Simulation summary

According to PBE+D3(BJ), a 2D sheet of cadmium chloride CdCl2 [R-3m, No. 166] (3-layer stack) has an electron affinity of 4.31 eV.

At the DFT (PBEsol) level, CaMnZn2 intermetallic [P4/nmm, No. 129] shows a volume of 19.7 Å³/atom.

According to r2SCAN meta-GGA, neutral N at an interstitial site (N_i) in nickel indium sulfide Ni3In2S2 [R-3m, No. 166] (28-atom cell, μ_i = μ_i(pure element)) has an energy of formation of 2.82 eV.

According to DFT (PBEsol), a neutral Zr-on-W antisite (ZrW) in zirconium tungsten silicide Zr3W2Si3 [P63/mcm, No. 193] (calculated in a cell of 32 atoms) has a mean outward NN displacement Δr around the defect of 0.052 Å and a max. displacement of host atoms of 0.072 Å.

At the PBE+D3 level, a Sb atom occupying a Sn lattice site (SbSn) in SnSi3C2Ge2 [P3m1, No. 156] (1/4 substitution) shows a DOS within ~0.4 eV of E_F of 0.169 states/eV per atom.

According to PBE0@PBE, Zn3SSeTe (11-20) [P3m1, No. 156] (4.1 Å thick film) has a calculated direct band gap of 4.202 eV.

According to DFT-LDA, a neutral vacancy on the Ta sublattice (VTa) in tantalum niobium carbide TaNbC [P2/m, No. 10] (24-atom cell, μ_i = μ_i(pure element)) has an energy of formation of 5.33 eV.

At the PBE0@PBE level, Ga2AlNP2 (010) [Cm, No. 8] (3.7 Å thick film) shows an electron affinity of 2.92 eV.

At the non-SCC DFTB (tight binding) level, SiC (11-20) [P63/mmc, No. 194] (8.6 Å thick film) shows a surface energy γ of 1.52 J/m2. Measurements on SiC (hexagonal, P63mc) find a mean surface energy of 3 J/m².

According to SevenNet-0+D3(BJ) (machine-learned potential), a neutral vacancy on the O sublattice (VO) in cubic KTaO3 (35-atom cell, μ_i = μ_i(pure element)) has an energy of formation of 5.69 eV.

At the r2SCAN meta-GGA level, orthorhombic MgSiN2 (100) [Pna21, No. 33] (13.2 Å thick film) shows a calculated energy gap of 2.70 eV. In the lab, bulk MgSiN2 (wurtzite-type superstructure, orthorhombic, Pna21) shows a band gap of 5.6 eV (powder, X-ray absorption and emission spectroscopy).

According to PBEsol+D3(BJ), Mg6S3Te2Se [P31m] has a calculated direct band gap of 1.827 eV.

At the vdW-DF2 level, a sheet of BiSbSTe2 shows an electron affinity of 4.45 eV.

According to DFT (PBE), TiMoFe2 intermetallic [P4/mmm, No. 123] has a magnetic moment per atom of 0.48 μB/atom.

At the PET-OMat-S (machine-learned potential) level, Cd2Zn3S5 [R3m] shows a formation enthalpy of -0.72 eV per atom.

At the SevenNet-0+D3(BJ) (machine-learned potential) level, the barium strontium hafnium oxide BaSrHf2O6 [Cmmm, No. 65] shows a bulk modulus B of 168 GPa.

According to PBE+D3(BJ), a neutral vacancy on the Se sublattice (VSe) (next to 3 Nb) in niobium molybdenum selenide NbMoSe4 [P-6m2, No. 187] (calculated in a cell of 24 atoms) has a mean outward NN displacement Δr around the defect of 0.156 Å and a max. displacement of host atoms of 0.287 Å.

According to DFT (PBEsol), a (10-10) slab of platinum telluride PtTe2 [P-3m1, No. 164] (3.5 Å thick film) has a calculated energy gap of 0.40 eV. In experiments on PtTe2 (layered 1T, P-3m1), the band gap is 0.5 eV (monolayer, scanning tunneling spectroscopy).

At the DFT (PBEsol) level, a (110) slab of TiCoCuAl intermetallic [P4mm, No. 99] (4.0 Å thick film) shows a work function φ of 4.35 eV.

At the HSE06@PBE level, a 2D sheet of BiSbSeTe2 [Pm, No. 6] (1 ML) shows a calculated energy gap of 1.34 eV.

According to PET-OMAD-S+D3(BJ) (machine-learned potential), Y2GeI2 [C2/m] has a G_VRH of 18.79 GPa, an E_VRH of 47.26 GPa and a Poisson's ratio (Hill) of 0.258.

According to DFT (PBEsol), Cl substituting for S (site 2 of 2) in BiNb2SbS4 [P-3m1] (1 in 16) (remark: doubtful: it includes the strain energy of another functional's geometry) has an energy of substitution of 0.29 eV.

At the PBE+D3 level, a sheet of Sn2ZnO3 [P21/m] (2 layers) shows an energy of cleavage of 0.17 J/m2.

At the DFT (PBE) level, the indium aluminum gallium arsenide In2AlGa2As5 [P1, No. 1] shows a CBM effective mass of 0.03 m_e.

At the r2SCAN meta-GGA level, the scandium tantalum oxide ScTaO4 [I41/a, No. 88] shows a formation enthalpy of -3.45 eV per atom.

At the PW91 level, Cd4S3Se [Cm, No. 8] (remark: doubtful: it includes the strain energy of another functional's geometry) shows a formation enthalpy of -0.65 eV per atom.

At the DFT (PBE) level, Al2GaP3O12 [C2, No. 5] shows a mass density of 2.755 g/cm^3, an avg. NN distance r_NN of 1.581 Å, a lattice parameter a of 8.729 Å, a b of 5.051 Å, a c-axis length of 11.18 Å and a lattice parameter β (conventional cell) of 90.66 deg.

At the rev-vdW-DF2 level, a 2D sheet of zirconium tungsten titanium selenide Zr2WTiSe8 [C2/m, No. 12] (2-layer stack) shows an energy of cleavage of 0.41 J/m2.

According to DFT-LDA, L12 FeNi3 (111) (4.0 Å thick film) (remark: doubtful: it includes the strain energy of another functional's geometry) has a surface energy γ of 2.63 J/m2.

According to SevenNet-l3i5 (machine-learned potential), Ni3Bi4 intermetallic [C2/m, No. 12] has a G_VRH of 21.23 GPa and an E_VRH of 58.56 GPa.

According to DFT (PBE), a W atom occupying a Nb lattice site (WNb) in lithium niobium bismuth oxide Li2NbBiO6 [R3, No. 146] (1/4 substitution) has a calculated largest E_g near the Fermi energy of 1.783 eV and a calculated HOMO-LUMO gap of 0.000 eV.

According to RPBE, a neutral Si vacancy (site 2 of 5) in Sn3Si5 [R3m] (32-atom cell) has a DOS within ~0.4 eV of E_F of 0.144 states/eV per atom.